Calculated properties

CNNb2 (R-3m)
functional: SevenNet-0 (machine-learned potential)
formation energy per atom: -0.8 eV/atom

Ga6TeSe5 (Cm)
functional: PBE+D3(BJ)
hole eff. mass (directional harmonic avg.): 0.190 m0

palladium nickel germanide PdNiGe2 (P21/m)
functional: MACE-MPA-0 (machine-learned potential)
remark: without LO-TO splitting
top zone-centre optical mode: 232 1/cm

cesium barium iodide CsBaI3 (Pnma), (010)-oriented surface, 5.2 Å slab
functional: PBEsol
calculated lowest direct band-gap energy E_dir: 4.109 eV

zinc-blende scandium nitride, cadmium-for-scandium substitution (Cd_Sc), 1 of 16 replaced
functional: r2SCAN
total spin moment per cell: 1 μ_B
maximum atom-resolved spin moment: 0.137 μ_B

indium cobalt bismuth sulfide InCo3BiS2 (R-3m), germanium-for-bismuth substitution (Ge_Bi), 1 of 4 replaced
functional: PBEsol
substitution energy E_sub: -0.5 eV

magnesium zinc fluoride MgZnF4 (P-421m), (100)-oriented surface, 4.7 Å slab
functional: LDA
calculated E_g: 4.5 eV

Cu-Al compound Cu2Al3, (010) film, slab thickness ca. 9 Å, Miller indices {331} in the underlying cubic lattice, Mg substitution at the outermost Al positions
functional: optB88-vdW
DOS near E_F (about ±0.2 eV): 0.396 states/eV per atom

BaSr3F8 (Pm-3m)
functional: PET-MAD-S 1.6+D3(BJ) (machine-learned potential)
S-wave velocity of the polycrystalline material: 2.776 km s⁻¹
θ_D from elastic constants: 359.0 K

diamond (carbon), (111)-oriented surface, 22.6 Å slab, dangling bonds saturated with H
functional: HSE06@PBE
calculated lowest direct band-gap energy E_dir: 3.181 eV
experiment: bulk C (Fd-3m): smallest direct gap 7.3 eV (ultraviolet reflectance with Kramers-Kronig analysis)

In2GaAlSbAs3 (Pmm2)
functional: PET-OMat-S (machine-learned potential)
volume per atom: 28 Å³/atom

magnesium cadmium zinc oxide Mg2CdZn3O6 (P3m1), neutral zinc-on-cadmium antisite defect (Zn_Cd), 48-atom simulation cell, with respect to the elemental phases
functional: r2SCAN
formation energy E_f: -0.5 eV

AlGaInO6Y (R3)
functional: r2SCAN
elastic stiffness constant C33: 213.2 GPa
elastic stiffness constant C44: 84.80 GPa
max. Γ phonon freq. (computed cell): 706.8 1/cm
In2AlGaO6–Y2AlGaO6 mixing energy (R3 endmembers as reference): 20.48 meV/atom
Poisson's ratio ν_H in the Hill approximation: 0.276
polycrystalline longitudinal elastic wave velocity v_l: 6.870 km s⁻¹

strontium nitride chloride (Sr2NCl) (R-3m), indium-for-strontium substitution (In_Sr), 1 of 14 replaced
functional: PBE
total spin moment per cell: 1 μ_B
maximum atom-resolved spin moment: 0.209 μ_B

indium gallium arsenide InGaAs2 (P3m1), neutral arsenic-on-gallium antisite defect (As_Ga), 36-atom simulation cell, with respect to the elemental phases
functional: PBE
formation energy E_f: 1.5 eV

scandium niobium vanadium boride ScNb2VB4 (Amm2)
functional: PBE
volume per atom: 11 Å³/atom